With PET-OMat-S (machine-learned potential), we obtain for SnGe3C2 (space group P3m1) a lowest optical phonon at the zone centre (negative if imaginary) of 76.17 cm⁻¹. With HSE, we obtain for Co$_{6}$CuAg (space group Pmm2) (at a pressure of 2.5 GPa) (remark: doubtful: the cells may be in different spin or electronic states, so their differences needn't come from the stated change) a net moment of 1.48 μB/atom. With r²SCAN, we obtain for In$_{2}$Al$_{2}$NAs$_{3}$ (space group Pmm2) ([001] axis strained uniaxially by -1%) a volume of 21.6 Å³/atom. Calculations on BiBr3 (space group P21/c) (+1% uniaxial strain along [010]) with rev-vdW-DF2 (remark: doubtful) yield a hole mass (harmonic mean over directions) of 2.612 m_e. With r²SCAN, we obtain for V$_{3}$Zn$_{2}$ (space group I4/mmm) ([110] axis strained uniaxially by +0.5%) a volume of 13.4 Å³/atom. With GGA-PBEsol, we obtain for Ca$_{4}$Sn$_{2}$S$_{3}$O$_{5}$ (space group Pm) (+1% (001) biaxial strain) a mean electron mass of 0.31 m_e. With HSE, we obtain for Ag$_{2}$CrS$_{2}$F (space group P$\bar{3}$m1) (↑↑ spin arrangement) a largest spin moment on one atom of 3.044 μB. With MACE-MPA-0 (machine-learned potential), we obtain for CoNi$_{2}$Si$_{4}$ (space group R$\bar{3}$m) a bulk modulus of 149 GPa. Calculations on Pb$_{2}$BO$_{3}$Br (space group P321) with HSE yield an energy of formation of -1.72 eV/atom. Calculations on Ta$_{5}$WCr$_{4}$ (space group P4/mmm) with AM05 yield a density of states within about 0.2 eV of the Fermi level of 1.009 states/eV per atom. With HSEsol, we obtain for SrZnIn$_{3}$ (space group I4mm) a density of states within about 0.2 eV of the Fermi level of 0.214 states/eV per atom. In the lab, C2H5N11O2 (P-1) at ambient pressure shows a volume of 10.44 Å³/atom (153 K, diffraction). Calculations on C$_{2}$H$_{5}$N$_{11}$O$_{2}$ (space group P$\bar{1}$) (at a pressure of 3 GPa) with r2SCAN+D3(BJ) yield a volume of 9.0 Å³/atom. Calculations on C$_{10}$Br$_{8}$N$_{2}$ (space group P2$_{1}$/c) (at a pressure of 2 GPa) with HSE06+D3(BJ) yield a computed band gap of 3.27 eV. With LDA, we obtain for Co2NiGa (space group P4/mmm) (spins 90° spiral) a net moment of 0.00 μB/atom. Calculations on Ti$_{2}$NbSb (space group Ama2) with GGA-PBEsol yield an energy of formation of -0.40 eV/atom. With HLE17, we obtain for Fr$_{3}$HBr$_{2}$ (space group P$\bar{3}$m1) a mean electron mass of 0.55 m_e. Calculations on Ga8N3As4Sb (space group P3m1) with rSCAN yield a density of states within about 0.4 eV of the Fermi level of 0.097 states/eV per atom. Calculations on MgCdNi$_{4}$Ga$_{2}$ (space group Cmmm) (same cell size and shape as MgCdPt$_{4}$Ga$_{2}$) with GGA-PBEsol yield a density of states within about 0.2 eV of the Fermi level of 0.564 states/eV per atom. With MACE-MPA-0 (machine-learned potential), we obtain for Fe$_{2}$Co$_{9}$Pd (space group P3m1) ([0001] axis strained uniaxially by +1%) a volume of 11.7 Å³/atom. With rVV10, we obtain for C26H16Te2 (space group P2/c) a volume of 11.3 Å³/atom. With r²SCAN, we obtain for CaAg$_{2}$Si$_{2}$ (space group I4/mmm) (-2.4% (100) biaxial strain) a volume of 18.5 Å³/atom. Calculations on ZrS$_{2}$O$_{8}$ (space group C2/m) (same cell size and shape as PtS$_{2}$O$_{8}$) with HSE yield an onset of strong absorption (10 per μm) of 6.024 eV, a reflectance at 589 nm of 7.079 %, a refractive index at 589 nm of 1.725, an extinction coefficient at 589 nm of 0.000, a refractive index at 193 nm of 2.175 and an extinction coefficient at 193 nm of 0.516. With r2SCAN+D3(BJ), we obtain for NbW$_{3}$S$_{4}$Se$_{4}$ (space group Imm2) ([001] axis strained uniaxially by +3%) a volume of 20.0 Å³/atom. With GGA-PBEsol, we obtain for CoRhAl$_{4}$ (space group Cmmm) a volume of 13.3 Å³/atom. Calculations on RbCrSe$_{2}$ (space group R$\bar{3}$m) (collinear uudd ordering) with HSEsol (remark: doubtful: the k-mesh, or the interpolation on it, may be too coarse) yield an energy relative to the parallel start of 64.11 meV per Cr atom. Calculations on ordered Cd$_{0.5}$Zn$_{0.5}$S (space group P3m1) (+1% (0001) biaxial strain) with GGA-PBEsol yield a mean electron mass of 0.14 m_e. Calculations on SrCu2SbF8 (space group P-1) with GGA-PBEsol yield a computed band gap of 0.00 eV. With SevenNet-0 (machine-learned potential), we obtain for LaCoZn (space group P$\bar{6}$2m) a volume of 19.5 Å³/atom. In experiments on ZrO2 (monoclinic, P21/c), the smallest direct gap is 5.3 eV (electron energy loss spectroscopy). Calculations on cubic ZrO2 (space group Fm-3m) with r²SCAN yield a computed smallest direct gap of 4.269 eV. With r²SCAN, we obtain for LaYPt$_{4}$Ni$_{6}$ (space group Immm) (AFM stacking of FM (010) layers) (remark: doubtful) a volume of 15.8 Å³/atom. With r²SCAN, we obtain for CdSn4Se5 (space group I4/m) (at 1.5 GPa) a computed band gap of 0.00 eV. With r2SCAN+D3(BJ)+SOC, we obtain for oxygen (space group P4$_{2}$/mnm) (at a pressure of 4 GPa) a largest spin moment on one atom of 0.831 μB and a largest orbital moment on one atom, in size of 0.001 μB.